Task: estimate the rVV10 result for SiO2 (space group Ibam, orthorhombic) (pressurized to 6 GPa) (remark: doubtful: it relaxed to a cell whose proportions differ from the given one's by over 8%).
Answer: calculated bandgap 4.64 eV
Measurements on SiO2 (quartz, P3121) at ambient pressure find a band gap of 9.0 eV (approximate).

Task: estimate the GW (G0W0@PBEsol) result for ilmenite-type LiNbO3 (space group R-3, rhombohedral).
Answer: calculated bandgap 5.94 eV
Experimentally, LiNbO3 (trigonal, R3c) has a band gap of 4.2 eV (single crystal).

Q: What does HSE03 give for AlB2-type ScB2?
A: The calculated bandgap is 0.00 eV.
In experiments on it, the band gap is 0 eV (a metal, no gap).

Task: estimate the DFT-r2SCAN result for K2BaCdBiSb (space group I212121).
Answer: calculated bandgap 0.40 eV

Q: What does DFT-PBEsol give for Mg5STe4 (space group I-4m2)?
A: The calculated bandgap is 2.14 eV.

Q: What does WC give for TiNbRu2 (space group P4/mmm, tetragonal)?
A: The calculated bandgap is 0.00 eV.

Task: estimate the r2SCAN-L result for Ta4AlGe (space group I422).
Answer: calculated bandgap 0.00 eV

Q: What does HSE12 give for WV2Si6 (space group C222, orthorhombic)?
A: The calculated bandgap is 0.00 eV.

Task: estimate the DFT-HSE06 result for Li2LaAgI6 (space group P-3m1, trigonal).
Answer: calculated bandgap 3.99 eV

Q: What does DFT-r2SCAN give for In2Ga4NP4As (space group P1, triclinic)?
A: The calculated bandgap is 0.62 eV.

Task: estimate the DFT-HSE06 result for WTiC (space group P-3m1, trigonal) (lattice parameters set to WMoC values).
Answer: calculated bandgap 0.00 eV

Q: What does r2SCANh give for BiSbOS2 (space group P4/nmm, tetragonal)?
A: The calculated bandgap is 0.69 eV.

Task: estimate the DFT-HSE06 result for MoPt5 (space group Cmmm) (on the lattice of FePt5).
Answer: calculated bandgap 0.00 eV

Task: estimate the DFT-HSE06 result for lithium niobate-type ZnGeO3 (+5.4% shear deformation between [1-100] and [11-20]).
Answer: calculated bandgap 3.60 eV

Q: What does DFT (LDA) give for HfZrNi4 (space group F-43m, cubic)?
A: The calculated bandgap is 0.00 eV.

Q: What does AK13 give for Al5C3N (space group P6_3mc, hexagonal) (-2% equibiaxial strain in (0001))?
A: The calculated bandgap is 1.35 eV.
Measurements on unstrained Al5C3N (alloy, P63/mmc) find a band gap of 2.2 eV.

Q: What does DFT-r2SCAN give for Cu3Au-type HfIr3 (+2.25% shear deformation between [001] and [110])?
A: The calculated bandgap is 0.00 eV.

Task: estimate the DFT-HSE06 result for Sn2Ge2S3Se (space group Cm) (+2% biaxial strain in the (001) plane).
Answer: calculated bandgap 0.20 eV

Task: estimate the DFT-HSE06 result for SrAgF4 (space group I4/mcm, tetragonal) (lattice parameters set to CaAgF4 values).
Answer: calculated bandgap 0.00 eV

Q: What does DFT-HSE06 give for CSi7 (space group Pmm2)?
A: The calculated bandgap is 0.22 eV.

Q: What does DD-RSH-CAM give for PbZrO3 (space group R-3, rhombohedral)?
A: The calculated bandgap is 4.55 eV.

Q: What does LDA (VWN) give for HfAg (space group P2_1/m, monoclinic) (lattice parameters set to HfPd values)?
A: The calculated bandgap is 0.00 eV.

Task: estimate the DFT-HSE06 result for Ti2NiAl3 (space group R-3m) (on the lattice of Ti2PdAl3).
Answer: calculated bandgap 0.00 eV

Task: estimate the DFT-HSE06 result for SnGe3Si (space group Imm2, orthorhombic).
Answer: calculated bandgap 0.40 eV